Computed values

## trigonal CoNiCu (11-20) surface (P3m1, #156), d_slab = 6.2 Å
PBE results
work function: 4.1 eV

## tetragonal Cs2SnCl6 (I4/mmm, #139)
PBEsol results
volume: 31 Å³ per atom
expt.: Cs2SnCl6 (Fm-3m): volume = 30.77 Å³/atom (diffraction)

## rhombohedral Cd2PI (11-20) surface (R3m, #160), d_slab = 4.3 Å
PBEsol results
electron affinity: 3.5 eV

## K2O6BrCl (R3m)
r²SCAN results
density: 2.889 g/cm³
mean distance to the nearest neighbour: 1.839 Å
lattice constant a: 5.864 Å
lattice constant c: 16.76 Å
mean distance from Br to its 3 nearest neighbours: 1.662 Å
mean distance from Cl to its 3 nearest neighbours: 1.499 Å

## rhombohedral ordered Mg0.4Zn0.6S (11-20) surface (R3m, #160), d_slab = 7.7 Å
PBEsol results
mean distance to the nearest neighbour: 2.304 Å
distance between the film's outermost nuclei: 6.365 Å
shortest distance between two atoms: 2.241 Å

## cubic W (Im-3m, #229), Nb at a substitutional site (Nb_{W}), 6.25% Nb-doped
PBEsol results
remark: doubtful: the k-mesh, or the interpolation on it, may be too coarse
density of states within about 0.4 eV of the Fermi level: 0.448 states/eV per atom

## AgInS2 (Pna21), (010) surface, 4.1 Å film
r²SCAN results
ionization energy: 6.2 eV

## monoclinic HfSnO4 (010) surface (P21/m, #11), d_slab = 3.4 Å
PBEsol results
mean distance to the nearest neighbour: 1.980 Å
distance between the film's outermost nuclei: 2.895 Å
shortest distance between two atoms: 1.929 Å